When OSiY (space group R-3m, No. 166) is calculated with PBE0-1/3, the energy at which optical absorption first reaches 10 per micrometre is 3.249 eV, the 589 nm reflectivity is 24.45 %, the index of refraction at 589 nm is 2.956, the optical extinction coefficient at a wavelength of 589 nm is 0.000, the index of refraction at 193 nm is 2.282 and the optical extinction coefficient at a wavelength of 193 nm is 2.625.

When chalcopyrite CuInSe2 (space group I-42d, No. 122) is calculated with PET-OMAD-S (machine-learned potential), the mean atomic volume is 24.1 A^3/atom. Measurements on it find a volume of 24.26 Å³/atom (diffraction).

We ran AM05 on Ir5Al7 intermetallic (space group P3m1, No. 156) and found that its electronic density of states near the Fermi level (within about 0.4 eV) is 0.514 states/eV per atom.

We ran vdW-DF-cx on Ga2SSb2Se5 (space group P-3m1, No. 164) (+0.5% uniaxial strain along [11-20]) and found that its electronic density of states near the Fermi level (within about 0.2 eV) is 0.164 states/eV per atom.